{"compound": "MnP-type PdSi", "method": "r²SCAN, harmonic", "lowest optical phonon frequency ω_opt(Γ) in r2SCAN (< 0 if imaginary) [cm^-1]": 87, "max. phonon frequency at q = 0 (r2SCAN, without NAC) [cm^-1]": 378, "lowest phonon frequency at cell-doubling wave vectors from r2SCAN (negative values denote imaginary modes) [cm^-1]": 69, "r²SCAN minimum phonon frequency (negative if imaginary, otherwise set to 0) [cm^-1]": 0, "max. phonon freq. (r2SCAN) [cm^-1]": 383, "first moment of the normalized r2SCAN phonon density of states [cm^-1]": 208}
{"compound": "YLF (LiYF4)", "system": "(112) surface", "method": "DFT (r2SCAN)", "ionization potential (IP) [eV]": 8.9}
{"compound": "SrAl4O7", "space_group": "C2/c", "measured": "volume 13.03 Å³/atom (diffraction)", "method": "DFT (r2SCAN)", "V/N [Å³ per atom]": 13}
{"compound": "UBr3F", "space_group": "C2/m", "method": "r²SCAN+D4", "remark": "the magnetic order is undecided", "total magnetic moment per atom [μ_B/atom]": 0.4}
{"compound": "AlHf3N4", "space_group": "Pm-3m", "system": "(310) surface", "method": "r²SCAN+rVV10", "surface energy [J/m2]": 1.5}
{"compound": "Na3YSi2O7", "space_group": "P63", "method": "DFT (r2SCAN)", "ΔE_f [eV/atom]": -2.9}
{"compound": "Ti5AgSn3", "space_group": "P63/mcm", "system": "(10-10) surface", "method": "r²SCAN+rVV10", "work function [eV]": 4.4}
{"compound": "TmMn4Al8", "space_group": "I4/mmm", "method": "DFT (r2SCAN)", "bulk elastic modulus [GPa]": 98}
{"compound": "rock-salt RbI", "measured": "density 3.55 g/cm³ (cubic, 298 K), cohesive energy 125.5 kcal/mol (298 K)", "method": "r²SCAN+rVV10", "theoretical density [g/cm3]": 3.60, "E_compound − E_competing phases [meV/atom]": -282, "cohesive energy [eV/atom]": 2.84}
{"compound": "ThCu3", "space_group": "Cmcm", "method": "DFT (r2SCAN)", "computed band gap E_g [eV]": 0.0}
{"compound": "layered hexagonal MgMoN2", "method": "DFT (r2SCAN)", "minimum VB1–VB2 splitting over states near the VBM [eV]": 0.70, "lowest hole effective mass in any crystal direction [m₀]": 0.34, "largest principal effective mass of holes [m₀]": 1.11, "energy separation between the VBM and the opposite-spin valence band edge [eV]": 0.00, "VB1–VB2 splitting at the VBM [eV]": 1.27}
{"compound": "Ba3Ag4Au4", "space_group": "Immm", "method": "DFT (r2SCAN)", "ΔE_f [eV/atom]": -0.5}
{"compound": "ScCo", "space_group": "Pm-3m", "measured": "volume 15.55 Å³/atom (diffraction)", "method": "DFT (r2SCAN)", "V/N [Å³ per atom]": 15}
{"compound": "ZnAlAsSe", "space_group": "R3m", "method": "HSE06+D3", "computed minimum direct energy gap [eV]": 2.56, "theoretical density [g/cm3]": 4.62, "E_compound − E_competing phases [meV/atom]": 4}
{"compound": "Li6Ba2Mg", "space_group": "C2/m", "system": "(001) surface", "method": "r²SCAN+rVV10", "surface energy [J/m2]": 0.5}
{"compound": "HfRh3C", "space_group": "Pm-3m", "system": "(110) surface", "method": "r²SCAN+rVV10", "surface energy [J/m2]": 1.7}
{"compound": "GaB15As8P8", "space_group": "C2", "system": "(10-1) surface", "method": "DFT (r2SCAN)", "surface energy [J/m2]": 1.9}
{"compound": "YRu2CP", "space_group": "Cmcm", "system": "(112) surface", "method": "r²SCAN+rVV10", "work function [eV]": 4.1}
{"compound": "Ba24FeMo7O48", "space_group": "P1", "method": "DFT (r2SCAN)", "ΔE_f [eV/atom]": -2.7}
{"compound": "α-NaVO3", "space_group": "C2/c", "system": "(010) surface", "method": "r²SCAN+rVV10", "surface energy [J/m2]": 0.5}
{"compound": "Cr5Ga", "space_group": "Cmmm", "system": "(010) surface", "method": "DFT (r2SCAN)", "H adsorption energy (r2SCAN) [eV]": -0.90, "OH adsorption energy (r2SCAN) [eV]": -1.859, "r2SCAN adsorption energy of H relative to that of OH [eV]": 0.96}
{"compound": "RuRh3", "space_group": "Pm-3m", "system": "copper dissolved at low concentration", "method": "DFT (r2SCAN)", "copper heat of solution [eV]": -0.32, "ΔH_sol(Cu) at saturation [eV]": -0.32, "ΔV_rel(Cu) [Å3]": -1.2, "change in heat of solution ΔH_sol on going from the elemental reference to saturation [eV]": 0.00}
{"compound": "BaAgScTe3", "space_group": "Cmcm", "method": "DFT (r2SCAN)", "ΔE_f [eV/atom]": -1.3}
{"compound": "CdGaPS", "space_group": "R3m", "method": "hybrid DFT (HSE06)", "computed minimum direct energy gap [eV]": 2.10, "theoretical density [g/cm3]": 4.50, "E_compound − E_competing phases [meV/atom]": 41}
{"compound": "Cs3Bi2Cl6F3", "space_group": "P-3m1", "method": "hybrid DFT (HSE06)", "total magnetic moment per atom [μ_B/atom]": 0.0}
{"compound": "LuRu", "space_group": "Pm-3m", "system": "(310) surface", "method": "DFT (r2SCAN)", "work function [eV]": 3.5}
{"compound": "Heusler Ni2ZrIn", "system": "(110) surface", "method": "DFT (r2SCAN)", "remark": "on (110), with the saddle 0.40 eV below the gas", "activation barrier E_a for dissociative adsorption of NH3(g) calculated with the r2SCAN functional [eV]": 0.00}
{"compound": "Bi2MgO5", "space_group": "Pbca", "method": "DFT (r2SCAN)", "total magnetic moment per atom [μ_B/atom]": 0.0}
{"compound": "In2TeS2", "space_group": "Cc", "method": "r²SCAN+rVV10", "ΔE_f [eV/atom]": -0.6}
{"compound": "Gd3Al", "space_group": "Pm-3m", "method": "DFT (r2SCAN)", "mean energy for a set of vacant lattice sites [eV]": 1.65}
{"compound": "ScB4", "space_group": "P4/mbm", "method": "DFT (LDA)", "V/N [Å³ per atom]": 9}
{"compound": "Ag2BeSnS4", "space_group": "I-4", "system": "(123) surface", "method": "r²SCAN+rVV10", "remark": "may be polar", "surface energy [J/m2]": 0.7}